DFT results

With HSEsol, we obtain for Cs2ZnGe3Te8 [P212121] a cell length a of 8.179 angstrom, a cell length b of 13.127 angstrom and a lattice parameter c of 18.700 angstrom. When it is measured, a = 8.134, b = 13.114, c = 18.826 Å (293 K, diffraction, on the paper's own axes). With r2SCAN0, we obtain for Li₂WO₃(TeO₃) [P2₁/c] a calculated Eg of 6.03 eV. Calculations on monoclinic CaSi₂O₅ with optB88-vdW yield a cell length a of 6.379 angstrom, a cell length b of 8.451 angstrom, a lattice parameter c of 6.590 angstrom and a lattice angle β of 113.21 degrees. When it is measured, a = 6.342 Å (single crystal, single-crystal X-ray diffraction at room pressure, on the paper's own axes). Calculations on In₄(P₂S₆)₃ [P2₁/c] with DFT (r2SCAN) yield an atomization energy per atom of 3.44 eV per atom. Calculations on zirconium silicon sulfide [P4/nmm] with PBE+D3 yield an elastic stiffness coefficient c33 of 228 GPa, an elastic stiffness coefficient c44 of 91.7 GPa and an elastic stiffness coefficient c66 of 141 GPa. Calculations on intermetallic LaOs₂ [P6₃/mmc] with DFT (r2SCAN) yield a cell length a of 5.341 angstrom and a lattice parameter c of 9.314 angstrom. As measured, LaOs2 (P63/mmc) has a = 5.419, c = 9.083 Å (MgZn2 type (C14)). With HSEsol, we obtain for Cr₂₃C₆ (chromium carbide) [Fm3̄m] a spin moment at the Cr site of 3.50 μ_B. Calculations on MoPt2-type VPt₂ with HSEsol yield a mean atomic volume of 14.2 Å³/atom. As measured, VPt2 (Immm) has a volume of 14.39 Å³/atom (diffraction). Calculations on IrSe2 [Pnma] with SCAN yield a heat of formation of -0.41 eV per atom. Calculations on permingeatite (Cu₃SbSe₄) with r2SCAN+D4 yield a mean atomic volume of 22.3 Å³/atom. Experiment gives Cu3SbSe4 (I-42m) a volume of 22.59 Å³/atom (diffraction). With optB86b-vdW, we obtain for rock salt manganous oxide (remark: in its own antiferromagnetic order) a net magnetization of 0.00 μ_B/atom. With revTPSS, we obtain for intermetallic CeRhIn₅ [P4/mmm] a heat of formation of -0.47 eV per atom.